DFT results

Compound, Space group, Case, Method, Remark, Result, measured
In2AlBP4, "Amm2, No. 38", "Pb substitutional on Al (PbAl), 1 in 4", DFT (LDA), doubtful: it includes the strain energy of another functional's geometry, substitution energy 2.41 eV, -
PdTl2F6, "P-3m1, No. 164", "(10-10) facet, 10.2 Å film", DFT-r2SCAN, -, calculated bandgap 2.08 eV, -
BaAg2TiF8, "P2/m, No. 10", "vanadium substitutional on Ti, 1 in 4", DFT-r2SCAN, -, lattice constant a 4.519 Å; unit-cell parameter b 7.600 Å; cell length c 5.502 Å; average distance from the dopant site to its 6 nearest neighbors 1.858 Å; relative variation of the volume per atom -0.315 %, -
SrSnTeO6, "P312, No. 149", "(11-20) facet, 10.7 Å film", DFT-r2SCAN, -, electron affinity χ 4.79 eV, -
Ga7P6As, "Cm, No. 8", "Ge substitutional on P (GeP) (site 4 of 6), 1 in 12", OFR2, doubtful: it includes the strain energy of another functional's geometry, substitution energy 1.55 eV, -
MgLa3In12, "P4/mmm, No. 123", "neutral In-site vacancy (VIn) (site 4 of 5), 32-atom cell", DFT-r2SCAN, -, "near-Fermi-level density of states (DOS, window half-width ≈ 0.4 eV) 0.455 states/eV per atom", -
alpha-GaBr2, Pnna, "(001) surface, 5.0 Å film", DFT-r2SCAN, -, surface formation energy 0.04 J/m2, -
alpha-Li3N, -, "S substitutional on N (SN), 1 in 8", BLYP+D3(BJ), doubtful: it includes the strain energy of another functional's geometry, substitution energy -0.11 eV, -
AgAlS2, P3m1, "Ta substituting for Ag, 1 in 9", DFT-PBEsol, "doubtful: the moment doesn't fit the electron count, so bands are partly filled on this k-mesh", net magnetic moment of the simulation cell (spin only) 1.848 μ_B; largest on-site spin moment 0.644 μ_B, -
Co2CdSi, "Cmmm, No. 65", -, HSE12, -, "near-Fermi-level density of states (DOS, window half-width ≈ 0.4 eV) 0.274 states/eV per atom", -
Y3PdAl3Si2, P-62m, "(10-10) surface, 5.9 Å film", DFT-r2SCAN, -, WF 3.17 eV, -
USbTe, "P4/nmm, No. 129", "(100) facet, 6.4 Å film", HSE03, -, calculated bandgap 0.00 eV, "bulk USbTe (P4/nmm): band gap = 0 eV (a metal, no gap)"
WPt2, "Cmcm, No. 63", "(001) facet, 6.8 Å film", DFT-r2SCAN, -, "near-Fermi-level density of states (DOS, window half-width ≈ 0.2 eV) 0.541 states/eV per atom", -
rock-salt GdBi, -, "(001) facet, 12.6 Å film", DFT-PBEsol, -, average distance from each atom to its closest neighbor 3.114 Å; slab thickness between the outermost nuclei 9.714 Å; minimum atomic pair distance r_min 3.078 Å, -
LuCo2Ge2, "I4/mmm, No. 139", "(100) facet, 3.9 Å film", PBEsol+DMFT, -, calculated bandgap 0.00 eV, -
V4MoMn5, P4/mmm, "(110) surface, 6.0 Å film", DFT-r2SCAN, doubtful, net magnetization 0.52 μ_B/atom, -